Cs2AgCl2F2 (Cmce) | r2SCAN+rVV10 shifted to the HSE06 gap | refractive index along the a axis at 589 nm 1.97 | index of refraction along b at a wavelength of 589 nm 1.85 | refractive index at 589 nm for light polarized along c 1.85
Sr2LaTaO6 (C2/m) | r2SCAN shifted to the HSE06 gap | index of refraction along b at a wavelength of 589 nm 2.00 | refractive index at 589 nm for light polarized at 6° to a 2.00 | refractive index at 589 nm approximately along c* 2.03
LaBiOTe2 (P4/nmm) | r2SCAN+rVV10 shifted to the HSE06 gap | RI at 589 nm (polarization ⊥ c) 2.24 | refractive index at 589 nm for light polarized along c 3.65
Tl3AsSe3 (R3m) | r2SCAN+rVV10 shifted to the HSE06 gap | RI at 589 nm (polarization ⊥ c) 3.93 | refractive index at 589 nm for light polarized along c 3.90 [lab value: refractive index 3.321 (at 5260 nm, in the basal plane), refractive index 3.152 (at 11000 nm, along c)]
La3Cr4AmO12 (Pm) | r2SCAN+U shifted to the HSE06 gap | refractive index n at 14° from [010] (λ = 589 nm) 2.16 | refractive index (589 nm, 29° from c) 2.17 | refractive index at 589 nm for light polarized at 27° to a 2.18
RbCrTe2 (R3m) | r2SCAN+rVV10 shifted to the HSE06 gap | RI at 589 nm (polarization ⊥ c) 3.34 | refractive index at 589 nm for light polarized along c 3.03
LiUI6 (C2) | r2SCAN+rVV10 shifted to the HSE06 gap | index of refraction along b at a wavelength of 589 nm 2.69 | refractive index at 589 nm for light polarized at 8° to a 2.75 | refractive index at 589 nm approximately along c* 2.95
C8H10Cl2N6Zn (C2/c) | r2SCAN+rVV10 shifted to the HSE06 gap | refractive index at 589 nm approximately along c* 1.69 | index of refraction along b at a wavelength of 589 nm 1.95 | refractive index at 589 nm for light polarized at 9° to a 1.97